As measured, Cu4O3 (I41/amd) has a = 5.837, c = 9.932 Å (diffraction). When Cu₄O₃ [I4₁/amd] is calculated with r2SCAN+D4, the unit cell dimension a is 5.772 Å and the lattice parameter c is 9.839 Å. When SnTe (Fm-3m) is measured, the zone-centre TO phonon is 3.2 meV (rock salt, 4 K). When rocksalt SnTe [Fm3̄m] is calculated with r2SCANh (remark: negative for an imaginary frequency, so the structure is unstable in this method; without LO-TO splitting), the top zone-centre optical mode is -66 cm-1. In the lab, Rb2S (Fm-3m) shows a volume of 37.31 Å³/atom (diffraction). When cubic Rb₂S is calculated with r2SCAN+D4, the atomic volume is 38.7 Å³/atom. When hexagonal YAlO₃ (structure from r2SCAN relaxation) is calculated with DD-RSH-CAM with spin-orbit coupling, the computed bandgap energy is 6.89 eV. Experiment gives Na2In2GeS6 (Cc) a band gap of 3.17 eV (powder, 298 K, UV-vis diffuse reflectance). We ran CAM-B3LYP on Na₂In₂GeS₆ [Cc] (structure from r2SCAN with the rVV10 vdW correction) and found that its computed bandgap energy is 6.10 eV. In the lab, Nb3Ir (Pm-3n) shows a Debye temperature of 409 K (polycrystal, calorimetric, low-temperature specific heat). We ran vdW-DF2 on Nb3Ir [Pm-3n] and found that its sound velocity, longitudinal is 5.37 km/s, its transverse sound speed cT is 2.85 km/s and its Debye temperature TD is 355 K. As measured, AgCl (Fm-3m) has a volume of 21.33 Å³/atom (diffraction). When rocksalt AgCl is calculated with r2SCAN meta-GGA, the atomic volume is 21.3 Å³/atom. Experiment gives SbSeI (Pnma) a formation enthalpy of -0.2671 eV/atom (powder, 298 K, electromotive force). When SbSeI [Pnma] is calculated with r2SCAN+D4, the formation energy is -0.36 eV per atom. When Ti3AlC2 (P63/mmc) is measured, a = 3.075, c = 18.578 Å (312 MAX phase). When α-Ti₃AlC₂ is calculated with r2SCAN0, the unit cell dimension a is 3.051 Å and the lattice parameter c is 18.505 Å. When Ba5Nb4O15 (P-3m1) is measured, the band gap is 3.8 eV. When hexagonal perovskite Ba₅Nb₄O₁₅ is calculated with PBE0, the computed bandgap energy is 5.01 eV. We ran optB86b-vdW on K₂ZnSn₂Se₆ [P4/ncc] and found that its formation energy is -0.72 eV per atom. When cubic perovskite BaIrO₃ is calculated with RPBE, the formation energy is -1.28 eV per atom. As measured, InSe (R3m) has a formation enthalpy of -118 kJ/mol (powder, 298 K, standard enthalpy from Barin's thermochemical tables). We ran B3LYP on gamma-InSe [R3m] (remark: it relaxed far from the starting structure) and found that its formation energy is -0.69 eV per atom. In experiments on LaCuO2 (R-3m), the volume is 18.10 Å³/atom (diffraction). We ran r2SCAN+D3 on 3R-LaCuO₂ and found that its atomic volume is 17.9 Å³/atom. Measurements on BaTiO3 (Pm-3m) find a volume of 12.89 Å³/atom (diffraction). When cubic BaTiO₃ [Pm3̄m] is calculated with revPBE+D3, the atomic volume is 12.7 Å³/atom. When AgBr (Fm-3m) is measured, the electronic permittivity is 4.6 (table mostly at 300 K). We ran r2SCAN meta-GGA on rock-salt AgBr [Fm-3m] and found that its optical permittivity ε_opt is 5.22.